ordered Mg₀.₅Zn₀.₅SiP₂ in I-4, point defect Sn_P, 1 out of 16 by PBEsol (remark: doubtful) => net spin moment of the cell 0.110 μB, largest spin moment on one atom 0.020 μB
ZrTi₂MoZn₂ in Cmmm by r2SCAN+SOC => formation energy -0.2 eV/atom
rhombohedral double perovskite Ba₂BiTaO₆, point defect Cd_Bi, 1 out of 7 by r2SCAN => lattice constant a 6.063 Å, lattice constant c 14.69 Å, mean distance from the doped site to its 6 nearest neighbours 2.313 Å, change in volume per atom -1.188 %
LaScO3 in P21/m by HSE06 => volume 16 Å³/atom [measured: LaScO3 (Pnma): volume = 13.31 Å³/atom (diffraction)]
Ga₃AlP₂NAs in Pm by PBEsol => shear modulus (Hill average) 49.49 GPa, Young's modulus (Hill average) 125.7 GPa, energy of mixing from Ga3AlP3As and Ga3AlN3As in the Pm structure 104.0 meV/atom, Poisson's ratio (Hill average) 0.270, Vickers hardness (empirical estimate) 7.472 GPa, longitudinal speed of sound in a polycrystal 5.979 km/s
Ca2ScSbO6 in P21/c, (010) surface, 8.5 Å film by r2SCAN => surface energy 1.5 J/m2
CoTeBr in C2/m, two-dimensional (2D) nanosheet, number of layers: 1 by N12-SX => ionization potential 5.7 eV
Sc₄Al₃N₇ in C2/m, point defect Zn_Al (site 1 of 2), 1 out of 9 by r2SCAN => substitution energy 3.9 eV
Y₈GaTe₄S₃ in R-3m, point defect Se_Te (site 1 of 2), 1 out of 8 by HSE06 => density of states within about 0.4 eV of the Fermi level 0.304 states/eV per atom
Zr₆CuGa₂ in P31m by r2SCAN => density of states within about 0.4 eV of the Fermi level 1.057 states/eV per atom
ordered AgGa₂AsSe₁.₅S₀.₅ in C2 by PET-OMat-S (machine-learned potential) => formation energy -0.4 eV/atom
Ir₂MgAl in P4/mmm by PBEsol => lattice constant a 4.281 Å, lattice constant c 3.026 Å, density 13.05 g/cm³, mean distance to the nearest neighbour 2.621 Å, mean distance from Mg to its 8 nearest neighbours 2.621 Å